We ran PET-OMat-S (machine-learned potential) on Pb$_{4}$Ti$_{2}$Sb$_{2}$O$_{13}$ in Imm2 (biaxial ε$_{∥}$ = -0.75%, (100) plane) and found that its cell volume per atom is 13.9 Å3/atom. When Cu$_{2}$PbSnS$_{5}$ in P3m1 (at p = 1 GPa) is calculated with rev-vdW-DF2, the cell volume per atom is 19.0 Å3/atom. When Ir5Co3Al8 in Amm2 (+1% biaxial strain in the (100) plane) is calculated with DFT (LDA), the cell volume per atom is 12.6 Å3/atom. When CsLaMoO$_{5}$ in P4/nmm (at p = 6 GPa) is calculated with PET-MAD-S 1.6 (machine-learned potential), the cell volume per atom is 16.6 Å3/atom. We ran PET-OMAD-S (machine-learned potential) on B2 ZrRu and found that its cell volume per atom is 16.8 Å3/atom. Experimentally, ZrRu (Pm-3m) has a volume of 17.16 Å³/atom (diffraction). We ran MACE-MPA-0 (machine-learned potential) on Bi4O4SeTe in C2/m (+1.5% uniaxial strain along [001]) and found that its cell volume per atom is 19.9 Å3/atom. When rocksalt TaC in Fm$\bar{3}$m (at p = 10 GPa) is calculated with DFT-PBE, the cell volume per atom is 10.9 Å3/atom. In experiments on TaC (Fm-3m) at ambient pressure, the volume is 11.04 Å³/atom (diffraction). When Mo3ReS8 in Pmm2 (-3% biaxial strain in the (010) plane) is calculated with rev-vdW-DF2, the cell volume per atom is 17.0 Å3/atom.